* V3W5 in P4/mmm: HSE06 hybrid DFT computed bandgap energy 0.00 eV
* ScSbSe3, Sb-site Cd in a sheet, 1 out of 4: DFT (PBEsol) substitution energy E_sub 0.19 eV
* Ti2V2Mn in I4/mmm, (110) slab, 8.5-Å-thick slab: HISS (remark: doubtful: it includes the strain energy of another functional's geometry) surface energy σ 2.95 J/m^2
* Cs2Li3I5 in C2/m, I-site Te (3-fold site), x_Te = 6.67%: HSE06 hybrid DFT computed largest energy gap near the Fermi level 2.761 eV, computed ε(lowest unoccupied) − ε(highest occupied) 1.587 eV, cell spin magnetic moment 1 μ_B, largest atomic spin magnetic moment 0.524 μ_B
* TiNbAu in P4/nmm: WC average DOS within approximately ±0.4 eV of the Fermi level 0.900 states/eV per atom
* LaAuO in R-3m, (11-20) surface, 10.1 Å film: SCAN+rVV10 ionization potential (IP) 4.02 eV
* tetragonal spinel ZnV2O4: r2SCAN meta-GGA (remark: not the ground state) average DOS within approximately ±0.4 eV of the Fermi level 0.510 states/eV per atom, spin polarisation in the vicinity of the Fermi level 99.72 %, largest atomic spin magnetic moment 1.641 μ_B [lab value: ordered moment 0.65 μB (for V, 1.8 K, neutron powder diffraction)]
* Ag3Al in P4/mmm, neutral Al vacancy, periodic cell with 32 atoms: r2SCAN meta-GGA mean outward displacement of first-shell atoms from the defect site -0.038 Å, displacement d_max of the most displaced host atom 0.086 Å
* Mg2PdGa3 in P63/mmc: PET-OMat-S (machine-learned potential) (remark: without LO-TO splitting) highest Γ-point phonon frequency 271 cm^-1
* PtAg3 in I4/mmm: DFT (PBEsol) Debye temperature from elastic constants 240.0 K
* SrTcO3 in C2/m, (001) slab, 8.2-Å-thick slab: DFT (PBEsol) surface energy σ 1.07 J/m^2
* Y3AgZn2 in P4/mmm: DFT-LDA (remark: doubtful: it includes the strain energy of another functional's geometry) E_form -0.34 eV per atom
* Sn3Si6C in Imm2, (010) slab, 5.9-Å-thick slab: DFT (PBEsol) computed bandgap energy 0.00 eV
* Cu5Ge in Cmmm: PET-MAD-S 1.6 (machine-learned potential) lowest optical-branch frequency at the BZ center (negative for an imaginary mode) 130.6 cm^-1
* AsP5, P-site Te (site 2 of 5) in a sheet, 1 out of 25: DFT (PBEsol) (remark: doubtful) work function 4.11 eV
* LaPdCd in P-62m, (10-10) slab, 6.6-Å-thick slab: HSE06 hybrid DFT (remark: doubtful: it includes the strain energy of another functional's geometry) surface energy σ 1.09 J/m^2